Computed values

[rev-vdW-DF2] Si₂Se₃ (No. 162) (remark: without LO-TO splitting): highest zone-center phonon frequency = 521 cm⁻¹
[DFT (r2SCAN)] beta-MnO2 (P42/mnm): volume = 9 Å³ per atom [experimental value: volume = 9.21 Å³/atom (diffraction)]
[DFT (r2SCAN)] ZnNi3S4 (P-43m): volume = 17 Å³ per atom
[r2SCAN+SOC] CdSnPbSe₃ (No. 107) (remark: doubtful: it includes the strain energy of another functional's geometry): formation energy = -0.5 eV per atom
[r2SCAN+rVV10] Hf₂Ti₃Mo₂N₇ (No. 160): density of states within about 0.4 eV of the Fermi level = 0.450 states/eV per atom
[hybrid DFT (HSE06)] CdBi2 (P-3m1): volume = 31 Å³ per atom
[hybrid DFT (HSE06)] ordered ScAgCuIn₀.₅Ga₀.₅ (No. 115): calculated band gap = 0.0 eV
[HISS] VAg₃Sc₃Te₈ (No. 166) (remark: doubtful): volume = 28 Å³ per atom
[r2SCAN+D3(BJ)] RuSe₄ (No. 12): formation energy = -0.2 eV per atom
[EAM (force field)] Mo₃Ti₄ (No. 8): lowest optical phonon at the zone centre (negative if imaginary) = 125.4 cm⁻¹
[hybrid DFT (HSE06)] VCu₃Se₂Te₂ (No. 35), Cmm2 configuration: calculated band gap = 1.4 eV
[DFT (LDA)] ScHSSe (Cmc21), +2% biaxial strain in the (010) plane: mean electron effective mass = 1.02 electron masses